First-principles data

Crystal  Space group  System  Functional  Remark  Result  experiment
rhombohedral bismuth(III) iodide  R-3  -  PBEsol+D3(BJ)  -  calculated lowest direct band-gap energy E_dir 2.328 eV  smallest direct gap = 1.96 eV (single crystal, spectroscopic ellipsometry)
ScAgGe  -  (10-10) film, with a thickness of about 8 Å, orientation given in the ordered crystal's own axes  r2SCAN+rVV10  -  density of states within about 0.2 eV of the Fermi energy 0.501 states/eV per atom  -
VNiSi(110) surface  F-43m  slab thickness = 9.7 Å  GGA-PBE  -  mean nearest-neighbor separation 2.324 Å; slab thickness between the outermost nuclei 7.884 Å; minimum distance between any two atoms 2.276 Å  -
EuAu5  P6/mmm  -  GGA-PBEsol  -  lattice parameter a 5.524 Å; lattice parameter c 4.605 Å; crystallographic density Dx 15.51 g cm⁻³; mean nearest-neighbor separation 2.846 Å; average distance from Au to its 6 nearest neighbors 2.785 Å  a = 5.576, c = 4.575 Å (diffraction)
BiSbTe3  -  Cd substituting for Sb in a sheet, 1 in 4  GGA-PBEsol  -  lattice parameter a 4.264 Å; length of lattice vector b 7.383 Å; thickness excluding van der Waals radii 7.445 Å; average bond length at the dopant site (6 nearest neighbors) 3.048 Å; relative change in area per atom -0.808 %  -
rock-salt scandium(III) nitride(001) surface  Fm-3m  slab thickness = 4.5 Å  GGA-PBEsol  -  surface energy 1.33 J m-2  -
TiNiTaCo6Al3  Pmm2  -  GGA-PBEsol  -  crystallographic density Dx 8.308 g cm⁻³; mean nearest-neighbor separation 2.462 Å; lattice parameter a 3.099 Å; length of lattice vector b 3.873 Å; lattice parameter c 12.03 Å; average distance from Ti to its 12 nearest neighbors 2.581 Å  -
Fe2PtNi  Pmmm  -  EAM (force field)  -  lowest zone-center optical phonon frequency (negative if imaginary) 92.77 1/cm  -
InBNSb(11-20) surface  P3m1  slab thickness = 7.2 Å  r²SCAN  -  calculated energy gap 0.23 eV  -
ZrSiN2O  Cc  -  HSE  -  calculated lowest direct band-gap energy E_dir 4.640 eV  -
bismuth tellurium iodide (BiTeI)  P3m1  neutral iodine-on-tellurium antisite defect (I_{Te}), pure-element reservoirs, 27-atom supercell  PBE+D3  doubtful: it includes the strain energy of another functional's geometry  energy of formation 0.36 eV  -
LaMnAs(100) surface  P4/nmm  slab thickness = 10.0 Å  r2SCAN+rVV10  -  density of states within about 0.2 eV of the Fermi energy 0.653 states/eV per atom; spin polarisation of the electronic states near the Fermi level -27.98 %; maximum site-projected spin moment 3.186 μ_B  -
NbW(010) surface  Cmmm  slab thickness = 6.8 Å  BLYP  -  density of states within about 0.2 eV of the Fermi energy 1.073 states/eV per atom  -
delta-AuSn(10-10) surface  P6_3/mmc  slab thickness = 15.3 Å  r²SCAN  doubtful: it includes the strain energy of another functional's geometry  surface energy 0.59 J m-2  -
GeBiSbTe4  R3m  sheet, 1 layer thick  optB88-vdW  -  cleavage energy Ecl 0.40 J m-2  -
stishovite (silicon(IV) oxide)  -  (110) surface plane, slab thickness = 11.9 Å  HSE06@PBE  -  calculated energy gap 5.83 eV  bulk SiO2 (P42/mnm): optical gap = 8.75 eV (single crystal, 290 K, optical absorption threshold)
Sb4Se3Te3  P-1  antimony-site silicon (Si_{Sb}) (site 1 of 2), substituted fraction x = 1/12  LDA  doubtful: it includes the strain energy of another functional's geometry  substitution energy E_sub 0.63 eV  -
Ge7Si5  P3m1  -  GFN1-xTB (tight binding)  -  modulus of rigidity (Hill average) 36.24 GPa; Hill-averaged Young's modulus 93.58 GPa; second-order elastic constant C11 130.1 GPa; second-order elastic constant C12 55.02 GPa; second-order elastic constant C13 39.36 GPa  -
Ru3NiPt2Al6  Cmmm  -  r²SCAN  -  calculated energy gap 0.00 eV  -
BaSrHf2O6  Cmmm  hafnium-site iron (Fe_{Hf}), Fe doping level: 12.5%  GGA-PBE  -  net spin magnetisation per cell 4 μ_B; maximum site-projected spin moment 2.960 μ_B  -
In2GaP3  Imm2  gallium-site germanium (Ge_{Ga}), substituted fraction x = 1/5  r²SCAN  -  lattice parameter a 4.125 Å; length of lattice vector b 12.17 Å; lattice parameter c 5.729 Å; average bond length at the dopant site (4 nearest neighbors) 2.426 Å; relative change in mean atomic volume 0.652 %  -
Ag5O6I  R-3c  neutral hydrogen interstitial (H_{i}), pure-element reservoirs, 24-atom supercell  LDA  doubtful: it includes the strain energy of another functional's geometry  energy of formation -0.93 eV  -
RuCuAl4(100) surface  P4/nmm  slab thickness = 4.1 Å  GGA-PBE  -  density of states within about 0.2 eV of the Fermi energy 0.604 states/eV per atom  -
cobalt metal (Co)  Fm-3m  (001) surface plane, slab thickness = 8.8 Å  GGA-PBE  -  magnetic moment 1.71 Bohr magnetons per atom  -
chromium oxide bromide (CrOBr)  -  sheet  HSEsol  -  maximum site-projected spin moment 2.465 μ_B  -
RuPt  C2/m  -  GGA-PBEsol  -  density of states within about 0.4 eV of the Fermi energy 1.304 states/eV per atom; direction-averaged Drude plasma frequency 6.344 eV; product of resistivity and electron mean free path, averaged over directions 5.280 10⁻¹⁶ Ω m²  -
VRuCoNiSi8  Cm  -  AM05  -  density of states within about 0.4 eV of the Fermi energy 0.369 states/eV per atom  -
dicadmium stannate (Cd2SnO4)  Pbam  (010) surface plane, slab thickness = 14.9 Å  LDA  -  calculated lowest direct band-gap energy E_dir 0.643 eV  -
CaZn2Sb2  P-3m1  Te substituting for Sb, 1 in 12  vdW-DF-cx  -  density of states within about 0.4 eV of the Fermi energy 0.160 states/eV per atom  -
Ca2TiGeO6  P4/mmm  -  rigid-ion Morse (force field)  -  V/N 11.0 A^3/atom  -
Mg2Zn2SnSiO8  Imm2  -  r2SCAN+D3(BJ)-ATM  doubtful  hole eff. mass (directional harmonic avg.) 1.391 mₑ  -
CrGaS2Br2  Pmm2  sheet, 1 layer thick  HSE  -  calculated energy gap 1.63 eV  -